With DFT (PBEsol), we obtain for monoclinic ordered CdS0.25Se0.25Te0.5 (space group Cm) a V/N of 30.2 Å³ per atom. Calculations on SnAuNi<sub>2</sub> (space group Fm-3m) with DFT (PBEsol) yield a V/N of 14.2 Å³ per atom. Calculations on Pb<sub>7</sub>S<sub>4</sub>Se<sub>3</sub> (space group R3m) with DFT (PBE) yield a V/N of 28.8 Å³ per atom. With DFT (PBEsol), we obtain for MnS (space group R-3m) a V/N of 16.0 Å³ per atom. In experiments on MnS (F-43m), the volume is 21.95 Å³/atom (diffraction).